First-principles data

[HSE06+D3] C13H10N4O5 (space group C2), biaxial ε∥ = -1.5%, (010) plane: calculated Eg (direct) = 3.032 eV, energy relative to the unstrained structure = 0.779 meV per atom, average in-plane normal stress (+ tensile, − compressive) = -0.507 GPa
[GGA-PBEsol] W2B (space group I4/mcm), pressure: 3 GPa: volume = 12.0 A^3/atom [experiment: W2B (I4/mcm) at ambient pressure: volume = 12.26 Å³/atom (diffraction)]
[r²SCAN+rVV10] SnW2O8 (space group P-3m1): calculated electronic band gap = 4.59 eV
[GGA-PBEsol] HfZrTiO6 (space group I4mm) (remark: doubtful): electron effective mass m* = 1.36 m_e
[HSE] ordered In0.8Al0.2P0.2As0.8 (space group Cm): calculated Eg (direct) = 0.959 eV
[HISS] Ti4W5 (space group I4/mmm): calculated electronic band gap = 0.00 eV
[GGA-PBEsol] La4Ga3 (space group R-3) (remark: without LO-TO splitting): maximum zone-center phonon frequency (no LO-TO splitting) = 145 cm⁻¹
[PET-MAD-S 1.6 (machine-learned potential)] Pd2AlSi (space group P21/c): lowest zone-center optical phonon frequency (negative if imaginary) = 101.8 cm⁻¹
[WC] tetragonal SnTiO3 (space group P4mm): calculated Eg (direct) = 2.187 eV
[r²SCAN+D3(BJ)-ATM] TaRh5 (space group Cmmm): volume = 14.2 A^3/atom
[r²SCAN] Ir2Rh4Al3Ga3 (space group Pmmm): lattice constant a = 2.997 angstrom, b = 5.981 angstrom, unit cell dimension c = 8.994 angstrom, ρ_calc = 11.19 g/cm^3, average nearest-neighbour interatomic distance = 2.588 angstrom, shortest Al–neighbor distance in the first coordination shell = 2.584 angstrom
[PBEsol+SOC] CdFe3O4 (space group R-3m): largest local magnetic moment (spin contribution) = 3.441 μ_B, maximum on-site orbital magnetic moment (absolute value) = 0.107 μ_B